Simulation summary

Crystal	Space group	Case	Theory	Remark	Mean atomic volume [Å3/atom]	lab value
YScSi2O7	C2, monoclinic	-	CHGNet 0.3.0 (machine-learned potential)	-	12.5	-
elemental tantalum	Im-3m, cubic	-	r2SCAN	-	18.2	volume 18.06 Å³/atom (diffraction)
AlIn3As4	P-43m	-	PBE	-	27.9	-
spinel tritin tetranitride	Fd-3m, cubic	-	PBE	-	13.6	-
MnGa2Al	Fm-3m	-	PET-OMat-S (machine-learned potential)	not the ground state	16.6	-
AgSnF6 (silver tin fluoride)	P-1, triclinic	-	SevenNet-l3i5 (machine-learned potential)	-	16.4	volume 14.73 Å³/atom (diffraction)
Y3AlO6 (yttrium aluminum oxide)	R3, rhombohedral	-1.6% biaxial strain in the (0001) plane	PBEsol	-	12.3	-
intermetallic NbRu11	R32, rhombohedral	-	PET-MAD-S 1.6 (machine-learned potential)	-	13.9	-
lanthanum orthotantalate	P-4m2, tetragonal	-	r2SCAN	-	12.5	LaTaO4 (Cmc21): volume 13.70 Å³/atom (diffraction)
ordered InP0.25As0.75	P-43m, cubic	-0.8% uniaxial strain along [111]	GFN1-xTB (tight binding)	-	27.6	-
In2GaP3	P3m1	-	r2SCAN+D4	-	23.7	-
ordered In0.25Ga0.75Se	Cm, monoclinic	+0.8% biaxial strain in the (100) plane	PET-MAD-S 1.6+D3(BJ) (machine-learned potential)	-	25.9	-
t-tellurium	-	-0.8% uniaxial strain along [11-20]	PET-OMat-S (machine-learned potential)	doubtful: it relaxed to a cell whose proportions differ from the given one's by over 8%	35.1	unstrained Te (P3121): volume 33.94 Å³/atom (diffraction)
Ca2OI2	Cmmm	-	PBEsol	-	27.2	-
CdZnSSe	P3m1	-	Stillinger-Weber (force field)	-	23.8	-
γ-InSe	R3m	-	LDA	-	28.2	-
Hf2Ni3Si4 (hafnium nickel silicide)	Cmce, orthorhombic	-	PET-MAD-S 1.6 (machine-learned potential)	-	13.3	-
W4S7Se	P3m1	+1.6% uniaxial strain along [1-100]	PET-OMat-S+D3(BJ) (machine-learned potential)	-	18.1	-
HfTi3N2	Amm2	+0.5% uniaxial strain along [010]	PBEsol	-	12.8	-
LiBiTi2O6	P4/mmm	-	PET-OMAD-S (machine-learned potential)	-	11.4	-
Sb2CO5	Imm2, orthorhombic	-	PBE+D3(BJ)	-	13.0	-
hcp columbium	-	-	PBE	-	18.6	Nb (Im-3m): volume 18.56 Å³/atom (diffraction)
intermetallic Nb2AgCu3	P3m1, trigonal	-	PBEsol	-	14.5	-
argutite (germanium(IV) oxide)	-	-	r2SCAN	-	9.3	volume 9.20 Å³/atom (diffraction)